{"compound": "ZrTiTe₄", "space_group": "C2/m", "system": "-1.2% uniaxial deformation along [100]", "method": "rVV10", "a [Å]": 14.79, "b [Å]": 3.922, "c [Å]": 6.828, "volumetric mass density [g cm⁻³]": 6.087, "mean nearest-neighbour (NN) spacing [Å]": 2.843, "min. Zr–1NN distance [Å]": 2.909}
{"compound": "Cs₂P₂SO₅", "space_group": "Imm2", "system": "(001) biaxial strain, ε = +2%", "method": "r2SCAN", "a [Å]": 6.933, "b [Å]": 8.717, "volumetric mass density [g cm⁻³]": 2.992, "mean nearest-neighbour (NN) spacing [Å]": 1.946, "min. S–1NN distance [Å]": 2.140, "maximum distance from S to its first-shell neighbors [Å]": 2.140}
{"compound": "YCuOSe", "space_group": "P4/nmm", "system": "at a pressure of 5 GPa", "measured": "YCuOSe (P4/nmm) at ambient pressure: a = 3.881, c = 8.743 Å", "method": "r2SCAN", "a [Å]": 3.825, "c [Å]": 8.510, "volumetric mass density [g cm⁻³]": 6.599, "mean nearest-neighbour (NN) spacing [Å]": 2.343, "min. O–1NN distance [Å]": 2.216, "maximum distance from O to its first-shell neighbors [Å]": 2.216}
{"compound": "PbCd₄TeSe₄", "space_group": "Cm", "method": "r2SCAN", "remark": "doubtful: two programs disagree under PBEsol", "a [Å]": 22.96}
{"compound": "CsCl-type RuAl", "system": "-3% uniaxial deformation along [111]", "measured": "unstrained RuAl (Pm-3m): a = 2.992 Å (diffraction); unstrained RuAl (B2, Pm-3m): density = 7.95 g/cm³", "method": "r2SCAN", "a [Å]": 2.967, "volumetric mass density [g cm⁻³]": 8.147, "mean nearest-neighbour (NN) spacing [Å]": 2.505, "min. Al–1NN distance [Å]": 2.505, "maximum distance from Al to its first-shell neighbors [Å]": 2.591, "average lateral strain [%]": 0.724}
{"compound": "L12 HfPt₃", "space_group": "Pm3̄m", "method": "r2SCAN", "a [Å]": 4.007, "volumetric mass density [g cm⁻³]": 19.72, "mean nearest-neighbour (NN) spacing [Å]": 2.833, "average distance between Pt and its 12 nearest neighbours [Å]": 2.833}
{"compound": "N", "space_group": "Cmcm", "system": "-1.5% uniaxial deformation along [010]", "method": "HSE06+D3", "remark": "doubtful: two programs disagree under rev-vdW-DF2", "a [Å]": 4.694, "b [Å]": 6.072}
{"compound": "InSbSSe2", "space_group": "P3m1", "method": "r2SCAN+D3(BJ)", "a [Å]": 3.944, "c [Å]": 9.405, "volumetric mass density [g cm⁻³]": 5.591, "mean nearest-neighbour (NN) spacing [Å]": 2.726}
{"compound": "Zn₄SSe₃", "space_group": "P3m1", "method": "r2SCAN", "a [Å]": 3.951, "c [Å]": 12.98, "volumetric mass density [g cm⁻³]": 5.018, "mean nearest-neighbour (NN) spacing [Å]": 2.406, "min. S–1NN distance [Å]": 2.337, "maximum distance from S to its first-shell neighbors [Å]": 2.388}
{"compound": "Ge3Si3C2", "space_group": "Pmm2", "system": "at 3 GPa", "method": "r2SCAN", "a [Å]": 3.494, "b [Å]": 3.533, "c [Å]": 10.03, "volumetric mass density [g cm⁻³]": 4.376, "mean nearest-neighbour (NN) spacing [Å]": 2.119, "min. Si–1NN distance [Å]": 2.004}
{"compound": "Sc₂CrAuC", "space_group": "P4/mmm", "system": "at a pressure of 4 GPa", "method": "r2SCAN", "a [Å]": 4.519, "c [Å]": 3.829, "volumetric mass density [g cm⁻³]": 7.452, "mean nearest-neighbour (NN) spacing [Å]": 2.262}
{"compound": "Mg₂CdZnO₄", "space_group": "Cm", "method": "r2SCAN", "a [Å]": 12.05, "b [Å]": 3.341, "c [Å]": 5.785, "volumetric mass density [g cm⁻³]": 4.691, "mean nearest-neighbour (NN) spacing [Å]": 1.992, "conventional unit cell angle β [°]": 118.1}
{"compound": "YGa₂AlN₄", "space_group": "Pmm2", "method": "HSE06", "a [Å]": 3.292, "b [Å]": 6.840, "c [Å]": 4.444, "volumetric mass density [g cm⁻³]": 5.167, "mean nearest-neighbour (NN) spacing [Å]": 1.958, "average distance between Ga and its 4 nearest neighbours [Å]": 1.984}
{"compound": "beta-PbO", "space_group": "Pbcm", "measured": "a = 5.893, b = 5.49, c = 4.753 Å (orthorhombic beta, powder, 295 K, Pbcm setting, neutron diffraction, on the paper's own axes), density = 9.64 g/cm³ (massicot (orthorhombic))", "method": "r2SCAN+rVV10", "a [Å]": 5.931, "b [Å]": 5.509, "c [Å]": 4.706, "volumetric mass density [g cm⁻³]": 9.642, "mean nearest-neighbour (NN) spacing [Å]": 2.226, "average distance between Pb and its 4 nearest neighbours [Å]": 2.353}
{"compound": "Mg2In3GaO8", "space_group": "R-3m", "method": "r2SCAN", "a [Å]": 6.253, "c [Å]": 15.11, "volumetric mass density [g cm⁻³]": 5.753, "mean nearest-neighbour (NN) spacing [Å]": 2.043, "min. O–1NN distance [Å]": 1.963, "maximum distance from O to its first-shell neighbors [Å]": 2.178}
{"compound": "tetragonal SiS₂", "system": "+0.75% uniaxial deformation along [110]", "measured": "unstrained SiS2 (I-42d): a = 5.42, c = 8.718 Å (diffraction); unstrained SiS2 (orthorhombic, Ibam): density = 2.04 g/cm³", "method": "r2SCAN", "a [Å]": 5.568, "c [Å]": 8.656, "volumetric mass density [g cm⁻³]": 2.282, "mean nearest-neighbour (NN) spacing [Å]": 2.136, "min. Si–1NN distance [Å]": 2.136, "maximum distance from Si to its first-shell neighbors [Å]": 2.136}
{"compound": "CaCd2Sb2", "space_group": "P-3m1", "measured": "a = 4.649, c = 7.597 Å (diffraction)", "method": "r2SCAN", "a [Å]": 4.681, "c [Å]": 7.626, "volumetric mass density [g cm⁻³]": 5.833, "mean nearest-neighbour (NN) spacing [Å]": 2.958, "min. Cd–1NN distance [Å]": 2.884, "maximum distance from Cd to its first-shell neighbors [Å]": 3.353}
{"compound": "ScAlN₂", "space_group": "R3̄m", "method": "r2SCAN", "a [Å]": 3.040, "c [Å]": 14.77, "volumetric mass density [g cm⁻³]": 4.213, "mean nearest-neighbour (NN) spacing [Å]": 2.116, "min. Al–1NN distance [Å]": 2.086, "maximum distance from Al to its first-shell neighbors [Å]": 2.086}
{"compound": "LaCr₂Si₂C", "space_group": "P4/mmm", "system": "-0.5% uniaxial deformation along [001]", "measured": "unstrained LaCr2Si2C (P4/mmm): a = 4.063, c = 5.43 Å (polycrystal, powder XRD)", "method": "r2SCAN", "a [Å]": 4.004, "c [Å]": 5.406, "volumetric mass density [g cm⁻³]": 5.960, "mean nearest-neighbour (NN) spacing [Å]": 2.267, "min. Si–1NN distance [Å]": 2.448, "maximum distance from Si to its first-shell neighbors [Å]": 3.162}
{"compound": "BaAg₂GeSSe₃", "space_group": "P1", "system": "+1% uniaxial deformation along [100]", "method": "HSE06", "a [Å]": 6.561, "b [Å]": 6.533, "c [Å]": 6.559, "volumetric mass density [g cm⁻³]": 5.412, "mean nearest-neighbour (NN) spacing [Å]": 2.500, "min. S–1NN distance [Å]": 2.225}
{"compound": "Sc₂AlN₃", "space_group": "Immm", "system": "at a pressure of 6 GPa", "method": "PBEsol", "a [Å]": 3.034, "b [Å]": 4.371, "c [Å]": 9.072, "volumetric mass density [g cm⁻³]": 4.386, "mean nearest-neighbour (NN) spacing [Å]": 2.109, "min. N–1NN distance [Å]": 2.075}
{"compound": "MoCl₆", "space_group": "P3̄1m", "system": "at a pressure of 1.5 GPa", "method": "HSE06+D3", "a [Å]": 5.940, "c [Å]": 5.457, "volumetric mass density [g cm⁻³]": 3.074, "mean nearest-neighbour (NN) spacing [Å]": 2.271, "min. Mo–1NN distance [Å]": 2.271, "maximum distance from Mo to its first-shell neighbors [Å]": 2.271}
{"compound": "anticotunnite Li₂S", "system": "(100) biaxial strain, ε = -1%", "measured": "unstrained Li2S (phase not stated): density = 1.68 g/cm³ (described as amorphous)", "method": "r2SCAN", "a [Å]": 6.314, "b [Å]": 3.764, "volumetric mass density [g cm⁻³]": 1.796, "min. S–1NN distance [Å]": 2.381, "maximum distance from S to its first-shell neighbors [Å]": 2.833, "strain perpendicular to the (100) plane [%]": 0.354}
{"compound": "Ag₂ZnSiS₂Te₂", "space_group": "Fmm2", "method": "r2SCAN", "a [Å]": 7.855, "b [Å]": 8.345, "c [Å]": 12.30, "volumetric mass density [g cm⁻³]": 5.178, "mean nearest-neighbour (NN) spacing [Å]": 2.385, "average distance between Te and its 4 nearest neighbours [Å]": 2.682}